First-principles data

* CuAl2O4 (I4_1/amd), gold atom occupying a copper lattice site, 1 in 4: MS0 electronic DOS in a window of about ±0.4 eV centered on the Fermi energy 0.195 states/eV per atom, electron spin polarization in an energy window around EF -71.65 %, total spin magnetic moment of the cell 4 μB, largest local spin magnetic moment μ_spin 0.758 μB
* V2O3F3 (P1): HSE06 hybrid DFT (remark: doubtful) calculated largest gap near EF 3.169 eV
* CsAgZrF6 (P312), neutral fluorine-site vacancy, 54-atom cell: r²SCAN+D3(BJ)-ATM calculated largest gap near EF 1.497 eV, calculated energy gap between occupied and unoccupied states 1.262 eV
* SrCu (Pnma): DFT (PBEsol) electronic DOS in a window of about ±0.4 eV centered on the Fermi energy 0.552 states/eV per atom
* SrHg2InSb (C2/m): PET-OMAD-S (machine-learned potential) elastic-constant Debye temperature TD 150.0 K
* (10-10) Pt surface (P6_3/mmc), 9.5 Å film: TM (remark: doubtful: it includes the strain energy of another functional's geometry) surface formation energy 1.82 J m⁻²; vs observed: Pt (Fm-3m): mean surface energy = 2.28 J/m² (polycrystal)
* SrSnF6 (R-3), aluminum atom occupying a tin lattice site, 1 in 4: r2SCAN meta-GGA (remark: doubtful: the run may have ended in a false, metastable or unconverged electronic or spin state) substitution energy -0.45 eV
* Ga4NPAs2 (P-4m2), neutral nitrogen-on-phosphorus antisite, 32-atom cell, from the pure elements: HSE06 hybrid DFT energy of formation 1.30 eV
* ordered InP0.75Sb0.25 (P1), lead atom occupying an indium lattice site (site 1 of 8), 1 in 16: SevenNet-l3i5 (machine-learned potential) substitution energy 0.73 eV
* Nb6VPd (I4/mmm), W substituting for V, 1 in 4: mBEEF (remark: doubtful: it includes the strain energy of another functional's geometry) substitution energy -0.05 eV
* Hf2CrN3 (P-3m1), Mn substituting for Cr, 1 in 8: OFR2 electronic DOS in a window of about ±0.4 eV centered on the Fermi energy 0.280 states/eV per atom, electron spin polarization in an energy window around EF -26.93 %, total spin magnetic moment of the cell 18.92 μB, largest local spin magnetic moment μ_spin 3.951 μB
* Mg5ZnO6 (P4/mmm), neutral zinc-on-magnesium antisite (site 3 of 3), 48-atom cell, from the pure elements: DFT-LDA (remark: doubtful: it includes the strain energy of another functional's geometry) energy of formation 3.01 eV
* (100) GaAlAsSb surface (Pmm2), 14.6 Å film: HSE06 hybrid DFT surface formation energy 0.64 J m⁻²
* Y3IrNi2Al3 (P-62m): BLYP electronic DOS in a window of about ±0.2 eV centered on the Fermi energy 0.793 states/eV per atom
* (110) Y4CuIn surface (P2_1/m), 8.3 Å film: HISS electronic DOS in a window of about ±0.2 eV centered on the Fermi energy 0.684 states/eV per atom
* L12 FePd3 (Pm-3m), molybdenum atom occupying an iron lattice site, 1 in 8: optB86b-vdW (remark: doubtful: it includes the strain energy of another functional's geometry) substitution energy 0.12 eV
* LuGe2TaO8 (I-4), neutral germanium-site vacancy (site 1 of 2), 24-atom cell: DFT (PBEsol) calculated energy gap between occupied and unoccupied states 0.295 eV
* (010) ordered Hg0.75Zn0.25S surface (Cm), 10.1 Å film: DFT (PBEsol) calculated minimum direct band gap 0.844 eV
* InBiO4 (Cmmm), (010) surface, 10.6 Å film: r²SCAN+D3(BJ)-ATM surface formation energy 0.79 J m⁻²
* CsCaN3O6 (R3), neutral Cs interstitial, 44-atom cell: DFT (PBEsol) total spin magnetic moment of the cell 1 μB, largest local spin magnetic moment μ_spin 0.055 μB
* CoVO4 (C2/m): r2SCAN meta-GGA calculated largest gap near EF 1.302 eV, calculated energy gap between occupied and unoccupied states 1.302 eV
* (001) Ca3VN3 surface (Cmcm), 10.0 Å film: HSE06 hybrid DFT CBM depth below vacuum 2.07 eV
* NaO (Cmce), (110) surface, 6.4 Å film: N12-SX calculated electronic band gap 3.03 eV
* FeGa3 (P4_2/mnm), manganese atom occupying an iron lattice site, 1 in 8: SevenNet-0 (machine-learned potential) substitution energy 0.24 eV
* LaYRuCu, (110) slab, about 7 Å thick, with Ag for the outermost Cu: HSE06 hybrid DFT calculated electronic band gap 0.00 eV
* CoAg2CuSn4 (P2/m), neutral cobalt-on-tin antisite (6-fold site), 32-atom cell, from the pure elements: DFT (PBEsol) energy of formation 2.14 eV
* Zr3AlC (Cmcm), neutral carbon self-interstitial, 30-atom cell: TASK electronic DOS in a window of about ±0.4 eV centered on the Fermi energy 0.508 states/eV per atom
* SrAuCuSi2 (I-4m2): DFT (PBEsol) electronic DOS in a window of about ±0.2 eV centered on the Fermi energy 0.311 states/eV per atom, VRH shear modulus G 52.03 GPa, aggregate Young's modulus Y (VRH) 132.4 GPa, elastic tensor component C11 167.2 GPa, elastic tensor component C12 36.03 GPa, elastic tensor component C13 75.43 GPa
* (11-20) Pb4SnS4Te surface (R3m), 8.5 Å film: r2SCAN meta-GGA nearest-neighbor distance averaged over all atoms 2.745 Å, distance between the top and bottom atomic planes of the slab 6.991 Å, separation of the closest pair of atoms 2.626 Å
* Ni5Ge (Cmmm): HSE06 hybrid DFT magnetization M 0.57 μ_B/atom
* 6H-PbI2 (P3m1), sheet, 2 layers: r²SCAN+D3(BJ) calculated electronic band gap 2.86 eV; vs observed: PbI2 (R-3m): band gap = 2.8 eV (film, 2 layers, scanning tunnelling spectroscopy)
* (101) Y3Ni2Zn surface (P4/mmm), 12.9 Å film: rVV10 (remark: doubtful: it includes the strain energy of another functional's geometry) surface formation energy 1.55 J m⁻²